When Rb6ClBr5 [C2/m] ((100) biaxial strain, ε = -0.5%) is calculated with HSE06@PBE, the calculated smallest direct gap is 5.335 eV.

We ran GGA-PBEsol on Mo2O3S3 [C2/m] (P = 2.5 GPa) and found that its longest O bond length in the first coordination shell is 1.877 Å and its relative volume change is -1.733 %.

We ran HSE06@PBE on HfGeO4 (hafnium germanate) [Pmn21] and found that its calculated smallest direct gap is 5.765 eV.

When Li4AsH [I41/a] is calculated with PBE+D3, the hole effective mass m_h* harmonically averaged over directions is 0.938 m_0, the polycrystalline shear modulus in the Voigt-Reuss-Hill approximation is 12.95 GPa, the VRH Young's modulus is 34.28 GPa, the C11 is 43.27 GPa and the C12 is 26.03 GPa.

We ran r²SCAN on NiO (nickel(II) oxide) [Fm-3m] ((110) biaxial strain, ε = +0.8%) (remark: not the ground state) and found that its highest spin moment of any atom is 1.696 μB. In experiments on NiO (Fm-3m), the ordered moment is 1.94 μB (for Ni, at 2 K, by neutron diffraction, on a powder).

We ran LDA on PtCoSi4 [I41/amd] and found that its electronic density of states near the Fermi level (within about 0.4 eV) is 0.209 states/eV per atom.

When Ge5Si [P3m1] (at 1 GPa) is calculated with GGA-PBEsol (remark: without LO-TO splitting), the top zone-centre optical mode is 398 cm-1.

When RbCsGe2Cl6 [P4/mmm] is calculated with PET-OMat-S (machine-learned potential), the softest optical mode frequency at q = 0 (negative if unstable) is -138.9 cm-1.

We ran GGA-PBEsol on Sn4SiGe3 [Pm] and found that its electronic density of states near the Fermi level (within about 0.2 eV) is 0.028 states/eV per atom.

We ran GGA-PBE on tetragonal diplatinum silicide and found that its electronic density of states near the Fermi level (within about 0.2 eV) is 0.255 states/eV per atom and its mean Fermi velocity ⟨v_F⟩ is 10.40 10⁵ m/s.

We ran GGA-PBEsol on SnTiBa2O6 [P4mm] and found that its formation enthalpy is -2.77 eV per atom.

We ran MACE-MPA-0 (machine-learned potential) on AlGaIn2O6 [P-6m2] (under uniaxial strain of +1.5% in the [11-20] direction) and found that its strain energy E_s is 1.345 meV/atom and its uniaxial stress (tension positive) is 2.454 GPa.

We ran LDA on AlGaInAs3 [P3m1] (in the InGaAlP3 lattice) and found that its calculated smallest direct gap is 0.540 eV.

We ran GGA-PBEsol on SnRuSr2O6 [C2/m] (under uniaxial strain of +0.5% in the [100] direction) and found that its longest Sn bond length in the first coordination shell is 2.064 Å and its average transverse strain is -0.161 %.

When SnHfS2Se2 [Pm] ((100) biaxial strain, ε = +2.4%) is calculated with vdW-DF, the strain energy E_s is 6.340 meV/atom and the average in-plane normal stress (+ tensile, − compressive) is 1.508 GPa.

When Ti2NbSe6 [C2/m] is calculated with LDA (remark: doubtful: it includes the strain energy of another functional's geometry), the formation enthalpy is -1.06 eV per atom.

We ran GGA-PBE on BiY2SbO7 [Imma] (shear strain of +1.8% between the [001] and [010] directions) (remark: doubtful) and found that its effective mass of electrons is 0.74 m_0.

When a 2D slab of Pt3SeS5 (+2.25% in-plane biaxial strain) is calculated with GGA-PBEsol (remark: doubtful), the electron affinity is 4.78 eV.

We ran PBE+D3(BJ) on MgAl2SnO6 [P-3m1] (-3% biaxial strain in the (0001) plane) and found that its cell volume per atom is 11.0 Å^3/atom.

We ran GGA-PBEsol on Pb8Se7Te [C2/m] ((100) biaxial strain, ε = -2%) and found that its strain energy E_s is 4.987 meV/atom and its average in-plane normal stress (+ tensile, − compressive) is -1.395 GPa.

When a 2D slab of SnGeSb4Te8 is calculated with GGA-PBEsol, the hole effective mass m_h* harmonically averaged over directions is 0.354 m_0.

We ran PET-OMat-S (machine-learned potential) on Al2NiRu [P4/mmm] (under uniaxial strain of -0.8% in the [001] direction) (remark: without LO-TO splitting) and found that its top zone-centre optical mode is 390 cm-1.

When Ga2NP [P3m1] (-1.5% biaxial strain in the (0001) plane) is calculated with LDA, the electronic density of states near the Fermi level (within about 0.2 eV) is 0.085 states/eV per atom, the strain energy E_s is 5.276 meV/atom and the average in-plane normal stress (+ tensile, − compressive) is -3.760 GPa.

When MoWS2Se2 [P-3m1] is calculated with LDA (VWN), the calculated smallest direct gap is 1.374 eV. Experimentally, MoWS2Se2 (alloy, P63/mmc) has an optical gap of 1.74 eV (nanostructure, UV-Vis absorbance).

When α-beryllium oxide ((0001) biaxial strain, ε = +3.6%) is calculated with r²SCAN, the calculated band gap E_g is 7.44 eV. As measured, unstrained BeO (P63mc) has a band gap of 10.6 eV.

We ran r2SCAN+D3(BJ) on Sn5MgO6 [Pm] and found that its minimum first-shell coordination distance d_min of Mg is 1.949 Å and its longest Mg bond length in the first coordination shell is 2.042 Å.

We ran GGA-PBE on Rb2FCl [Pma2] (under uniaxial strain of -1% in the [100] direction) and found that its effective mass of electrons is 0.49 m_0.

We ran HSE06@PBE on ZnSnO3 (zinc metastannate) [R32] (under biaxial strain of +2.4% in the (0001) plane, other dimensions fixed) and found that its calculated smallest direct gap is 2.561 eV. Measurements on unstrained ZnSnO3 (R-3) find an optical gap of 3.7 eV (at an unstated temperature, by optical absorption).

We ran PBE0 on GaScN2 [R-3m] and found that its calculated band gap E_g is 2.65 eV.

We ran r²SCAN on Ga3AlN2P2 [P3m1] ((0001) biaxial strain, ε = +2.4%) and found that its DOS at E_F is 0.053 states/eV per atom.

We ran GGA-PBEsol on half-Heusler LiMgP [F-43m] and found that its D_calc is 1.944 g/cm^3, its mean NN distance is 2.584 Å, its length of lattice vector a is 5.968 Å and its mean Mg-site bond distance (CN = 4) is 2.584 Å. Experiment gives it a = 6.023 Å (C1).

We ran MS2 on SnHf3O8 [P-1] (remark: doubtful: it includes the strain energy of another functional's geometry) and found that its relative energy E_rel (reference: C222 ordering) is -2.320 meV/atom.